Simulation summary

Q: What does SevenNet-0 (machine-learned potential) give for Fe4PtNi3 (space group C2/m)?
A: The arithmetic mean of the Voigt and Reuss shear moduli is 50.09 GPa and the VRH-averaged elastic modulus E is 134.8 GPa.

Task: estimate the GLLB-SC result for Si2GeO6 (space group C2) (remark: doubtful).
Answer: directional harmonic mean hole mass ⟨1/mh*⟩⁻¹ 3.982 m_0

Task: estimate the DFT-PBEsol result for Pt3MgO6 (space group Cmmm).
Answer: cell volume per atom 11.1 A^3/atom

Task: estimate the DFT-PBE result for rock-salt indium nitride (remark: without LO-TO splitting).
Answer: highest optical phonon frequency at Γ 250 cm-1
Experimentally, InN (F-43m) has a highest zone-centre phonon of 457 cm⁻¹ (film, Raman scattering).

Q: What does DFT-PBEsol give for MgCaAsI (space group Pmm2)?
A: The calculated energy gap is 0.98 eV.

Task: estimate the WC result for Hg2CdSTe2 (space group P3m1) (remark: doubtful: it includes the strain energy of another functional's geometry).
Answer: ΔEf -0.19 eV/atom

Q: What does DFT-r2SCAN give for Ga2AsBi (space group P-4m2) (ε_biax = -2.25% in the (110) plane, all other strains zero)?
A: The total energy per atom referenced to zero strain is 11.35 meV atom⁻¹ and the average in-plane stress (tensile positive) is -3.147 GPa.

Q: What does HSE06@PBE give for magnesium metagermanate (space group C2/m)?
A: The calculated smallest valence-to-conduction band gap at the same k-point is 4.489 eV.
Measurements on MgGeO3 (Pbca) find an optical gap of 5.68 eV (polycrystal, 295 K, diffuse reflectance).

Task: estimate the DFT-PBEsol result for Cd4HgS5 (space group P3m1) (P3m1 order with 10% unlike pairs).
Answer: relative energy taking the P3m1 atomic ordering with 20% unlike-species pairs as zero -0.383 meV atom⁻¹

Q: What does DFT-PBEsol give for C3Si (space group P-4m2) ((001) plane strained biaxially by -1%)?
A: The cell volume per atom is 7.8 A^3/atom.

Task: estimate the DFT-PBEsol result for InGa2Al2As5 (space group Cm) (+2% uniaxial strain along [010]).
Answer: cell volume per atom 24.6 A^3/atom

Task: estimate the DFT-PBEsol result for Al2NbRu3 (space group P4/mmm).
Answer: density of states N(E) averaged over approximately EF ± 0.2 eV 0.404 states/eV per atom, isotropically averaged Drude plasma energy 4.912 eV, in-plane Drude plasma frequency 4.992 eV, Drude ħω_p (c-axis component) 4.748 eV, mean ρ0 × λ over crystal directions 12.82 10⁻¹⁶ Ω m² and basal-plane ρλ 13.34 10⁻¹⁶ Ω m²